Computed values

## IrSrBaO4 (Cmmm)
SevenNet-l3i5 (machine-learned potential) results
formation energy: -1.89 eV/atom

## epsilon-Mn4N
SevenNet-l3i5 (machine-learned potential) results
bulk modulus: 177 GPa

## Ti4Ru3 (R-3)
PET-OMat-S (machine-learned potential) results
formation energy: -0.63 eV/atom

## cubic perovskite TaLiO3
mBJ+SOC results
remark: doubtful
harmonic mean of the directional hole effective masses: 1.832 m_0

## GaAlMn2Ge2 (Imma), ferromagnetic (110) planes stacked antiferromagnetically
HSE06 hybrid DFT results
computed bandgap: 0.00 eV

## Ta3W13 (Amm2), at 10 GPa
OFR2 results
density of electronic states g(E) within roughly 0.4 eV on either side of the Fermi level: 0.393 states/eV per atom

## Pb4Cu2VZr (P4mm)
DFT (PBEsol) results
mean atomic volume: 20.6 Å3/atom

## ScIn2B2N5 (R3m), same cell size and shape as In2GaB2N5
DFT (PBEsol) results
remark: doubtful
harmonic mean of the directional hole effective masses: 0.635 m_0

## CsCl-type LaSb
SCAN+rVV10 results
density of electronic states g(E) within roughly 0.2 eV on either side of the Fermi level: 0.617 states/eV per atom
mean Fermi speed: 3.617 10⁵ m/s

## Hg2MgSeTe2 (Immm), same cell size and shape as MgCd2SeTe2
HSE06 hybrid DFT results
computed bandgap: 0.00 eV

## CaZnAsI (R-3m)
MACE-MPA-0+D3(BJ) (machine-learned potential) results
stiffness matrix element C44: 10.43 GPa
Poisson's ratio (Voigt–Reuss–Hill average): 0.243

## MgTaRu2 (Fm-3m)
vdW-DF3-opt2 results
stiffness matrix element C44: 93.71 GPa
Poisson's ratio (Voigt–Reuss–Hill average): 0.304
polycrystalline longitudinal sound velocity: 5.453 km/s
vt (polycrystal): 2.895 km/s
Debye temperature ΘD from the average sound velocity: 390.1 K

## Zn6S2Te3Se (P1)
r²SCANh results
computed lowest direct band-gap energy E_dir: 2.217 eV

## Al3In4Sb7 (R3m), R3m site ordering, fraction of unlike pairs = 14%
PET-OMat-S (machine-learned potential) results
formation energy: -0.11 eV/atom

## ZnEuSbF (P4/nmm)
SevenNet-0 (machine-learned potential) results
stiffness matrix element C44: 13.01 GPa
Poisson's ratio (Voigt–Reuss–Hill average): 0.362
polycrystalline longitudinal sound velocity: 3.216 km/s
vt (polycrystal): 1.494 km/s
Debye temperature ΘD from the average sound velocity: 180.1 K

## Cs3MnO4 (I-42m)
r²SCAN0 results
computed bandgap: 4.74 eV

## TeSeO4 (C2)
PBEsol+D3(BJ) results
harmonic mean of the directional hole effective masses: 0.967 m_0

## CuEuSF (P4/nmm), -1% uniaxial strain parallel to [001]
DFT-LDA results
net spin moment: 1.75 Bohr magnetons per atom

## Bi2FeTa6 (P-62m)
AM05 results
computed bandgap: 0.00 eV

## Ta2MoWSi2C6 (Cm)
r2SCAN meta-GGA results
a-axis lattice constant: 17.78 angstrom
unit-cell edge length b: 3.186 angstrom
unit-cell edge length c: 5.515 angstrom
crystallographic density Dx: 8.605 g/cm³
average nearest-neighbor distance: 1.979 angstrom
angle between the a and c axes of the conventional cell: 108.0 degrees

## V10Fe (C2/m)
r2SCAN meta-GGA results
density of electronic states g(E) within roughly 0.4 eV on either side of the Fermi level: 1.234 states/eV per atom

## C16H28N2O2Zn (C2)
HSE06+D3 results
a-axis lattice constant: 21.29 angstrom
unit-cell edge length b: 5.634 angstrom
unit-cell edge length c: 17.44 angstrom
crystallographic density Dx: 1.365 g/cm³
average nearest-neighbor distance: 1.141 angstrom
angle between the a and c axes of the conventional cell: 126.5 degrees
lab value: a = 21.57, b = 5.671, c = 17.928 Å (single crystal, 110 K, single-crystal X-ray diffraction, on the paper's own axes)

## BiSbSeTe2 (C2), at a pressure of 3 GPa
DFT (PBEsol) results
remark: doubtful: the k-mesh, or the interpolation on it, may be too coarse
mean atomic volume: 27.5 Å3/atom

## V2ErTl3O8 (P-3m1)
DFT (PBEsol) results
computed bandgap: 0.51 eV